First-principles data

1. Nb$_6$CN$_2$ [P$\bar{3}$1m]: optB88-vdW density of states within about 0.4 eV of the Fermi energy 0.400 states/eV per atom, enthalpy of mixing ΔH$_{mix}$ from the P$\bar{3}$1m end members Nb$_2$N and Nb$_2$C -6.926 meV per atom
2. ordered Cd$_{0.375}$Hg$_{0.25}$Zn$_{0.375}$S [P3m1], biaxial ε$_∥$ = -3%, (0001) plane: DFT-PBEsol (remark: without LO-TO splitting) highest optical phonon frequency at Γ 347 1/cm
3. Ga$_5$InSb$_6$ [R3], ε$_{biax}$ = +2% in the (0001) plane, all other strains zero: rMS-RPBEl energy difference ΔE with respect to the unstrained lattice 9.172 meV per atom, mean biaxial stress (tension positive) 2.194 GPa
4. ThCaI$_4$Br$_2$ [C2]: PET-MAD-S 1.6+D3(BJ) (machine-learned potential) arithmetic mean of the Voigt and Reuss shear moduli 7.39 GPa, Young's modulus (Voigt–Reuss–Hill average) 18.49 GPa, maximum zone-centre phonon frequency ω$_{max}$ of the modelled cell 206.3 1/cm, enthalpy of mixing ΔH$_{mix}$ from the C2/m end members CaThI$_6$ and CaThBr$_6$ 7.148 meV per atom, ν$_H$ 0.252
5. lithium caesium sulphate (CsLiSO$_4$) [F$\bar{4}$3m]: SevenNet-l3i5 (machine-learned potential) (remark: without LO-TO splitting) highest optical phonon frequency at Γ 1051 1/cm
6. ordered Ba$_{0.5}$Sr$_{0.5}$LaF$_5$ [C2]: DFT-PBEsol (remark: doubtful) harmonic average of the effective mass of holes over crystal directions 2.514 mₑ
7. La2SeF2Cl2 [R-3m], +2.4% uniaxial strain along [1-100]: TASK calculated lowest direct band-gap energy E$_{dir}$ 3.833 eV
8. cesium hexafluoroaurate(V) (CsAuF$_6$) [R$\bar{3}$m], ε$_{biax}$ = +1% in the (0001) plane, all other strains zero: DFT-PBEsol lowest zone-centre optic mode frequency (negative when imaginary) -46.18 1/cm
9. Pb2CdSn2S5 [R-3m]: r2SCAN+rVV10 calculated lowest direct band-gap energy E$_{dir}$ 0.402 eV
10. Zn$_5$Al$_3$P$_4$ [Cm]: hybrid DFT (HSE06) calculated band gap E$_g$ 0.00 eV
11. Hf$_3$Se$_3$S$_2$Te [P1]: rev-vdW-DF2 enthalpy of mixing ΔH$_{mix}$ from the R3 end members Hf$_3$Se$_5$Te and Hf$_3$S$_5$Te 0.137 meV per atom
12. Cu3AsTe2Se2 [C2], +2% uniaxial strain along [001]: SevenNet-l3i5 (machine-learned potential) energy difference ΔE with respect to the unstrained lattice 0.786 meV per atom, uniaxial normal stress (compression negative) 0.536 GPa
13. Ti3Mo2Al [P4/mmm]: PET-OMat-S (machine-learned potential) lowest zone-centre optic mode frequency (negative when imaginary) 64.81 1/cm
14. ordered TaSi$_{0.5}$Ge$_{0.5}$ [P2/m]: PET-OMAD-S (machine-learned potential) volume per atom 16.0 Å3/atom
15. Ir$_2$Hf$_2$Ca [I4/mmm]: hybrid DFT (HSE06) compression modulus 130 GPa
16. La2BiO2 [I4/mmm]: vdW-DF-C09 volume per atom 23.0 Å3/atom
17. NbGaBa$_2$O$_6$ [Fm$\bar{3}$m], biaxial ε$_∥$ = +1.5%, (111) plane: TASK calculated lowest direct band-gap energy E$_{dir}$ 4.081 eV
18. ordered SrHf$_{0.5}$Zr$_{0.5}$O$_3$ [Pm]: hybrid DFT (HSE06) (remark: doubtful) harmonic average of the effective mass of holes over crystal directions 3.160 mₑ
19. GaZrHf [P6$_3$/mmc]: BEEF-vdW volume per atom 19.8 Å3/atom
20. trisodium arsenide (Na$_3$As) [Pm$\bar{3}$m]: WC E$_{form}$ -0.26 eV atom⁻¹ [experimental value: Na3As (P63/mmc): formation enthalpy = -217.7 kJ/mol]
21. zinc metasilicate (ZnSiO$_3$) [Amm2]: vdW-DF-cx electron effective mass m* 0.39 mₑ
22. Fr2AgCl5 [P4/mmm]: hybrid DFT (HSE06) (remark: doubtful: it relaxed to a cell whose proportions differ from the given one's by over 8%; without LO-TO splitting) highest optical phonon frequency at Γ 330 1/cm
23. Al$_2$GaN$_3$ [I$\bar{4}$m2], uniaxial [100] strain of +0.8%: hybrid DFT (HSE06) calculated band gap E$_g$ 4.49 eV [experimental value: Al2GaN3 (alloy, P63mc): band gap = 4.87 eV (film, optical transmittance and reflectance)]
24. PtMo$_2$Nb [Ama2]: DFT-PBEsol compression modulus 262 GPa
25. GaFe$_7$ [I4/mmm], biaxial ε$_∥$ = +1.5%, (110) plane: DFT (r2SCAN) lattice parameter a 4.054 Å, c-axis lattice parameter 11.69 Å, ρ$_{calc}$ 7.972 g/cm^3, mean NN distance 2.485 Å, shortest Fe–neighbor distance in the first coordination shell 2.473 Å, d$_{max}$ from Fe to its first coordination shell 2.994 Å
26. Pd$_2$PtMg$_3$ [P4/mmm]: hybrid DFT (HSE06) volume per atom 15.7 Å3/atom
27. ZnPtTi$_4$ [P4/mmm]: PET-OMat-S (machine-learned potential) elastic constant C$_{44}$ 94.50 GPa, ν$_H$ 0.306, speed of sound (longitudinal, polycrystalline) 5.099 km/s, transverse sound velocity v$_t$ of the polycrystalline aggregate 2.697 km/s, θ$_D$ from elastic constants 354.6 K
28. Ca$_3$Sr$_3$As$_4$P$_2$ [P$\bar{6}$2m]: TM enthalpy of mixing ΔH$_{mix}$ from the P$\bar{6}$2m end members Ca$_3$As$_2$P and Sr$_3$As$_2$P 12.52 meV per atom
29. RhScGe [P$\bar{6}$2m], keeping the ScCuGe lattice: HISS density of states within about 0.2 eV of the Fermi energy 0.250 states/eV per atom
30. GaCd$_3$La$_4$ [R$\bar{3}$m]: PET-OMAD-S (machine-learned potential) lowest zone-centre optic mode frequency (negative when imaginary) 29.25 1/cm
31. ordered Ba$_{0.5}$Sr$_{0.5}$MnSnSb [Amm2]: HISS density of states within about 0.4 eV of the Fermi energy 0.253 states/eV per atom, spin polarisation near the Fermi level -0.52 %, maximum site-projected spin moment 4.654 μ_B, enthalpy of mixing ΔH$_{mix}$ from the Cmcm end members BaMnSnSb and SrMnSnSb 3.890 meV per atom
32. AlGa$_2$P$_2$N [Cm]: PET-OMAD-S (machine-learned potential) θ$_D$ from elastic constants 480.5 K